At the r2SCAN+U level, Sr2YCoO5 (P-1) shows a density of 5.65 g/cm³ and an energy above competing phases of 26 meV/atom.

At the DFT-r2SCAN level, BiNbO4 (Cc) shows a density of 5.56 g/cm³ and an energy above competing phases of 112 meV/atom. Experimentally, BiNbO4 (phase not stated) has a density of 7.297 g/cm³ (from XRD lattice parameters).

At the DFT-r2SCAN level, Na2VMnH6 (Fm-3m) shows a density of 2.54 g/cm³, an energy above competing phases of 22 meV/atom and a cohesive energy of 2.62 eV/atom.

According to r2SCAN+rVV10, In2GeTe4 (I4) has a density of 5.78 g/cm³, an energy above competing phases of 110 meV/atom and a cohesive energy of 2.98 eV/atom.

According to r2SCAN+rVV10, Cu4(SO4)Te (P213) has a density of 5.60 g/cm³, an energy above competing phases of 117 meV/atom and a cohesive energy of 4.01 eV/atom.

According to r2SCAN+U, MnFe3F10 (C2/m) has a density of 3.74 g/cm³ and an energy above competing phases of 30 meV/atom.

At the r2SCAN+U level, NaGaCr2O4 (P-3m1) shows a density of 5.04 g/cm³, an energy above competing phases of 56 meV/atom and a states at Fermi level of 0.03 per eV per atom.

According to DFT-r2SCAN, SrGeO2 (P1) has a density of 4.82 g/cm³, an energy above competing phases of 103 meV/atom and a cohesive energy of 5.14 eV/atom.

According to DFT-r2SCAN, BeB3N4 (P-43m) has a density of 3.26 g/cm³, an energy above competing phases of 282 meV/atom, a cohesive energy of 6.20 eV/atom and a states at Fermi level of 0.25 per eV per atom.

According to DFT-r2SCAN, MnIr3 (I4/mmm) has a density of 18.80 g/cm³, a cohesive energy of 6.39 eV/atom and a states at Fermi level of 0.883 per eV per atom.

At the DFT-r2SCAN level, AlN (P63/mmc) shows a density of 4.05 g/cm³, an energy above competing phases of 341 meV/atom and a cohesive energy of 5.48 eV/atom. As measured, AlN (P63mc) has a density of 3.23 g/cm³ (typical polycrystalline ceramic) and a cohesive energy of 5.85 eV per atom (with the zero-point energy taken out).

According to r2SCAN+rVV10, ordered Sb2Se1.5S1.5 (P21/m) has a density of 5.16 g/cm³, an energy above competing phases of 1 meV/atom and a cohesive energy of 3.15 eV/atom.

At the r2SCAN+U level, AgCo2O4 (Pmmn) shows a density of 6.16 g/cm³ and an energy above competing phases of 96 meV/atom.

At the r2SCAN+rVV10 level, CuTiSe2 (P3m1) shows a density of 5.77 g/cm³, a cohesive energy of 4.45 eV/atom and a states at Fermi level of 0.119 per eV per atom.

At the DFT-r2SCAN level, Ni6CoMn8O23F (P1) shows a density of 5.71 g/cm³, an energy above competing phases of 28 meV/atom and a cohesive energy of 4.96 eV/atom.

At the DFT-PBEsol level, LaScCo2C2 (P-4m2) shows a density of 6.23 g/cm³ and a states at Fermi level of 0.66 per eV per atom.

At the r2SCAN+U level, Hf2TiO5 (Amm2) shows a density of 7.40 g/cm³, an energy above competing phases of 306 meV/atom and a states at Fermi level of 0.28 per eV per atom.

According to DFT-r2SCAN, Na4WO5 (P21/c) has a density of 4.99 g/cm³, an energy above competing phases of -130 meV/atom and a cohesive energy of 4.82 eV/atom.

At the DFT-r2SCAN level, OsNbO4 (P21212) shows a density of 8.75 g/cm³, an energy above competing phases of 87 meV/atom and a cohesive energy of 6.31 eV/atom.

According to r2SCAN+rVV10, CBi2 (Fmmm) has a density of 7.90 g/cm³, an energy above competing phases of 780 meV/atom, a cohesive energy of 3.49 eV/atom and a states at Fermi level of 0.14 per eV per atom.

At the r2SCAN+rVV10 level, Mg4BAsSe4 (Pca21) shows a density of 4.28 g/cm³, an energy above competing phases of 82 meV/atom and a cohesive energy of 3.86 eV/atom.

At the DFT-r2SCAN level, Sr3RuO5 (P63/mmc) shows a density of 5.09 g/cm³, an energy above competing phases of 302 meV/atom, a cohesive energy of 5.07 eV/atom and a states at Fermi level of 0.06 per eV per atom.

At the DFT-r2SCAN level, CaMnSn (P-62m) shows a density of 4.82 g/cm³, an energy above competing phases of 59 meV/atom, a cohesive energy of 3.34 eV/atom and a states at Fermi level of 0.06 per eV per atom.

According to DFT-r2SCAN, MoIrAl3 (R-3m) has a density of 7.94 g/cm³, an energy above competing phases of 76 meV/atom, a cohesive energy of 5.29 eV/atom and a states at Fermi level of 0.25 per eV per atom.